DFT results

With PBEsol+DMFT, we obtain for ScHfTi₂C₄ in P2/m a maximum dynamically screened moment of a d shell in the paramagnetic state of 0.012 μ_B, a maximum instantaneous local moment of a d shell of 1.445 μ_B and a quasi-particle mass in units of the bare band mass of 1.016.

Calculations on Ra₂ZnSeO₆ in Fm3̄m with DFT (r2SCAN) yield a V/N of 13.4 Å³/atom.

Calculations on PtAlSn in F4̄3m with hybrid DFT (HSE06) yield a stiffness matrix element C44 of 42.81 GPa, a ν_VRH of 0.366, a longitudinal sound speed in the polycrystalline material of 4.364 km s⁻¹, a polycrystalline transverse sound velocity of 2.003 km s⁻¹ and an elastic Debye temperature θD of 250.0 K.

Calculations on Nb₂TiMo in F4̄3m with DFT (r2SCAN) yield a density of states within about 0.2 eV of the Fermi energy of 1.462 states/eV per atom, an average electron speed at the Fermi level of 4.545 10⁵ m/s, a Voigt–Reuss–Hill shear modulus of 31.79 GPa, a Hill-averaged Young's modulus of 90.05 GPa, a stiffness matrix element C11 of 253.8 GPa and a stiffness matrix element C12 of 141.5 GPa.

Calculations on KCuO in Cmcm with N12 yield a mean clamped-ion dielectric constant of 3.413 and a n_avg (long-wavelength limit, mean over directions) of 1.847.

Calculations on LaSc₂NC₂ in P3̄m1 with MACE-MPA-0 (machine-learned potential) yield a ΔEf of -0.51 eV/atom.

Calculations on Ta₂Ir in I4/mcm with DFT (PBEsol) yield a V/N of 17.1 Å³/atom.

Calculations on HfMoGe in Pnma (+4.5% biaxial strain in the (100) plane) with r2SCAN+SOC yield a density of states within about 0.4 eV of the Fermi energy of 0.452 states/eV per atom.

Calculations on AgZn₂InO₄ in I4̄2m with SevenNet-0 (machine-learned potential) yield a bulk modulus B0 of 107 GPa.

In experiments on BN (hexagonal (layered), P63/mmc), the smallest direct gap is 6.42 eV (film, 300 K, photocurrent excitation spectroscopy). Calculations on BN in F-43m (+1.5% shear strain between [110] and [001]) with hybrid DFT (HSE06) yield a calculated minimum direct band gap of 10.38 eV, an E(ε) − E(0) of 1.965 meV/atom and a σ_shear of 7.217 GPa.

Calculations on WMo₂Mn in Imm2 with optPBE-vdW yield a V/N of 14.8 Å³/atom.

Calculations on BaAu₂SnSe₄ in I222 with DFT (LDA) yield a calculated minimum direct band gap of 0.734 eV.

With DFT (r2SCAN), we obtain for Ti3RhMn2 in P4/mmm (remark: doubtful) a V/N of 13.7 Å³/atom.

With EAM (force field), we obtain for TaPt₅ in Cmmm (4 GPa) a V/N of 15.3 Å³/atom.

Calculations on ZnRh₂In in Fm3̄m (in the unit cell of LiRh₂In) with DFT (r2SCAN) yield a density of states within about 0.2 eV of the Fermi energy of 0.306 states/eV per atom.

Calculations on InGa₃P₂Sb₂ in P3m1 with DFT (PBEsol) yield a V/N of 25.6 Å³/atom.